{"formula": "zinc-blende ZnS", "xc": "GGA-PBEsol", "volume per atom [Å3/atom]": 19.2, "experimental value": "volume = 19.09 Å³/atom (diffraction)"}
{"formula": "vanadium chromium fluoride VCrF6", "sg": "No. 148", "xc": "r²SCAN", "maximum local spin moment [μB]": 2.901, "ΔH_mix relative to VF3 (R-3c) and CrF3 (R-3c) [meV/atom]": -4.866}
{"formula": "ordered Hf0.5Ti0.5O2", "sg": "No. 119", "case": "vanadium at the Ti position, 1 in 5", "xc": "HSE06", "calculated occupied-unoccupied gap [eV]": 2.728, "net magnetic moment of the simulation cell (spin only) [μB]": 1, "maximum local spin moment [μB]": 0.784}
{"formula": "titanium mononitride (TiN)", "sg": "No. 139", "case": "neutral N interstitial, under -4.5% of biaxial strain in the (001) plane, 32-atom cell", "xc": "GGA-PBE", "mean density of states in a window of roughly ±0.4 eV centred on EF [states/eV per atom]": 0.334}
{"formula": "As2Te3", "sg": "C2/m", "case": "sheet, 4 layers", "xc": "r2SCAN+D3(BJ)", "IP [eV]": 4.82}
{"formula": "SnPtS2Se2", "sg": "No. 156", "case": "neutral Pt vacancy, 24-atom cell, from the pure elements", "xc": "LAK", "remark": "doubtful: it includes the strain energy of another functional's geometry", "energy of formation [eV]": 3.64}
{"formula": "scheelite zirconium germanate(001) surface", "case": "5.3 Å film", "xc": "r²SCAN", "surface energy γ [J/m^2]": 1.11}
{"formula": "ordered Hf0.25Zr0.25Ti0.5Se2", "sg": "No. 6", "xc": "GGA-PBEsol", "calculated largest spacing between adjacent energy levels near the Fermi level [eV]": 0.272, "calculated occupied-unoccupied gap [eV]": 0.272}
{"formula": "ordered In0.5Al0.5P0.75As0.25", "sg": "No. 160", "case": "neutral In vacancy (next to 4 P), 32-atom cell", "xc": "GGA-PBE", "remark": "doubtful: the moment doesn't fit the electron count, so bands are partly filled on this k-mesh", "net magnetic moment of the simulation cell (spin only) [μB]": 1.131, "maximum local spin moment [μB]": 0.292}
{"formula": "Ru-Al compound Ru3Al", "sg": "No. 225", "case": "neutral Al vacancy, 32-atom cell, Al-rich", "xc": "r²SCAN", "remark": "doubtful: it includes the strain energy of another functional's geometry", "energy of formation [eV]": 2.67}
{"formula": "boron nitride (BN)", "sg": "No. 119", "case": "neutral N vacancy, under -2% of biaxial strain in the (001) plane, 32-atom cell", "xc": "GGA-PBE", "net magnetic moment of the simulation cell (spin only) [μB]": 1, "maximum local spin moment [μB]": 0.065}
{"formula": "full-Heusler NbFe2Al(110) surface", "case": "6.3 Å film", "xc": "r²SCAN", "remark": "doubtful", "workfunction [eV]": 4.55}